Computed values

* ZnTe (space group F-43m), +2.4% uniaxial strain along [001]: r2SCAN meta-GGA calculated energy gap 1.71 eV [observed: unstrained ZnTe (F-43m): band gap 2.26 eV]
* Ti$_{2}$In$_{2}$N (space group R-3m): HSE06 hybrid DFT (remark: without LO-TO splitting) highest optical phonon frequency at Γ 571 cm⁻¹
* MoNi5 (space group Cmmm): DFT-LDA near-Fermi-level density of states (DOS, window half-width ≈ 0.2 eV) 0.857 states/eV per atom
* Au$_{2}$GaAlO$_{4}$ (space group P-6m2): r2SCAN meta-GGA harmonic average of the effective mass of holes over crystal directions 0.582 m_0
* MgLaCu$_{2}$Al (space group I-4m2): r2SCAN meta-GGA B$_{0}$ 73 GPa
* MnC2N2SeS (space group Cm): vdW-DF2 (remark: not the ground state; doubtful) harmonic average of the effective mass of holes over crystal directions 3.834 m_0
* InGaAl3P5 (space group #160): r2SCAN meta-GGA heat of formation -0.61 eV/atom
* Sn$_{2}$GeSi$_{2}$ (space group R-3m), ε$_{biax}$ = +0.8% in the (0001) plane: GGA-PBEsol (remark: without LO-TO splitting) highest optical phonon frequency at Γ 385 cm⁻¹